Calculated properties

| Crystal | Case | Theory | Volume [Å³/atom] | experiment |
|---|---|---|---|---|
| tetragonal HfO2 | (100) in-plane biaxial strain of -1.2% | DFT (PBEsol) | 11 | unstrained HfO2 (P21/c): volume 11.53 Å³/atom (diffraction) |